Simulation summary

Ti3Co2Cu [P-3m1, trigonal]; PBEsol; elastic constant C13: 133.7 GPa; elastic constant C33: 253.6 GPa; elastic constant C44: 42.54 GPa; largest spin moment on one atom: 0.517 μB; Poisson's ratio (Hill average): 0.376; longitudinal speed of sound in a polycrystal: 5.868 km/s
Ga3AlB4N8 [P3m1, trigonal]; PBEsol; elastic constant C13: 103.9 GPa; elastic constant C33: 691.9 GPa; elastic constant C44: 115.5 GPa; Poisson's ratio (Hill average): 0.266; Vickers hardness (empirical estimate): 20.81 GPa
InAl4As4Sb [R3m, rhombohedral]; PBEsol; elastic constant C13: 34.70 GPa; elastic constant C33: 124.5 GPa; elastic constant C44: 29.63 GPa; Poisson's ratio (Hill average): 0.275; Vickers hardness (empirical estimate): 5.105 GPa; longitudinal speed of sound in a polycrystal: 5.051 km/s
HfGeO4 (hafnium germanate) [I41/amd, tetragonal]; PBEsol; elastic constant C13: 143.2 GPa; elastic constant C33: 457.2 GPa; elastic constant C44: 90.34 GPa; Poisson's ratio (Hill average): 0.315; longitudinal speed of sound in a polycrystal: 6.646 km/s; transverse speed of sound in a polycrystal: 3.453 km/s
Co2Pt3 [Fmmm]; PBEsol (remark: doubtful: it relaxed to a cell whose proportions differ from the given one's by over 8%); elastic constant C13: 195.6 GPa; elastic constant C33: 357.4 GPa; elastic constant C44: 135.2 GPa; largest spin moment on one atom: 1.936 μB; Poisson's ratio (Hill average): 0.300; longitudinal speed of sound in a polycrystal: 4.899 km/s
Co3Cu2 [R-3m, rhombohedral]; PBEsol; elastic constant C13: 106.9 GPa; elastic constant C33: 371.2 GPa; elastic constant C44: 76.09 GPa; largest spin moment on one atom: 1.624 μB; Poisson's ratio (Hill average): 0.300; longitudinal speed of sound in a polycrystal: 5.955 km/s
BaGe7P12 [R-3, rhombohedral]; HISS; elastic constant C13: 24.41 GPa; elastic constant C33: 97.47 GPa; elastic constant C44: 35.20 GPa; Poisson's ratio (Hill average): 0.199
BaRhZn2 [R3m, rhombohedral]; r2SCAN; elastic constant C13: 24.92 GPa; elastic constant C33: 85.32 GPa; elastic constant C44: 9.96 GPa; Poisson's ratio (Hill average): 0.354; longitudinal speed of sound in a polycrystal: 3.531 km/s; transverse speed of sound in a polycrystal: 1.678 km/s
MgTaRh2 [P4/mmm, tetragonal]; PBEsol; elastic constant C13: 117.1 GPa; elastic constant C33: 171.4 GPa; elastic constant C44: 79.26 GPa; Poisson's ratio (Hill average): 0.315; longitudinal speed of sound in a polycrystal: 4.371 km/s; transverse speed of sound in a polycrystal: 2.271 km/s
Ni8Sb [I4/mmm, tetragonal]; PBEsol; elastic constant C13: 174.5 GPa; elastic constant C33: 287.6 GPa; elastic constant C44: 109.0 GPa; largest spin moment on one atom: 0.298 μB; Poisson's ratio (Hill average): 0.332; longitudinal speed of sound in a polycrystal: 5.744 km/s
BaSrIrGa [R3m, rhombohedral]; PBEsol; elastic constant C13: 8.94 GPa; elastic constant C33: 22.14 GPa; elastic constant C44: 3.03 GPa; Poisson's ratio (Hill average): 0.369; longitudinal speed of sound in a polycrystal: 2.352 km/s; transverse speed of sound in a polycrystal: 1.071 km/s
CsKCd2P2 [P-3m1]; PBEsol; elastic constant C13: 10.57 GPa; elastic constant C33: 37.03 GPa; elastic constant C44: 14.26 GPa; Poisson's ratio (Hill average): 0.237; longitudinal speed of sound in a polycrystal: 3.734 km/s; transverse speed of sound in a polycrystal: 2.193 km/s
Mn3Sn2 [R-3m, rhombohedral]; PBEsol (remark: not the ground state); elastic constant C13: 54.86 GPa; elastic constant C33: 216.9 GPa; elastic constant C44: 47.32 GPa; largest spin moment on one atom: 1.365 μB; Poisson's ratio (Hill average): 0.315; longitudinal speed of sound in a polycrystal: 4.629 km/s [lab value: Mn3Sn2 (Pnma): ordered moment 3 μB (powder, for Mn, neutron diffraction at low temperature)]
TaCo4Al3 [I4/mmm, tetragonal]; PBEsol; elastic constant C13: 152.0 GPa; elastic constant C33: 305.5 GPa; elastic constant C44: 133.7 GPa; largest spin moment on one atom: 0.579 μB; Poisson's ratio (Hill average): 0.274; longitudinal speed of sound in a polycrystal: 6.360 km/s
Co5Pd [P4/mmm, tetragonal]; PBEsol; elastic constant C13: 196.9 GPa; elastic constant C33: 292.8 GPa; elastic constant C44: 150.3 GPa; largest spin moment on one atom: 1.699 μB; Poisson's ratio (Hill average): 0.306; longitudinal speed of sound in a polycrystal: 6.058 km/s
Fe4CoPt2Ni [P4mm]; PBEsol; elastic constant C13: 186.8 GPa; elastic constant C33: 301.6 GPa; elastic constant C44: 126.7 GPa; largest spin moment on one atom: 2.854 μB; Poisson's ratio (Hill average): 0.308; longitudinal speed of sound in a polycrystal: 5.331 km/s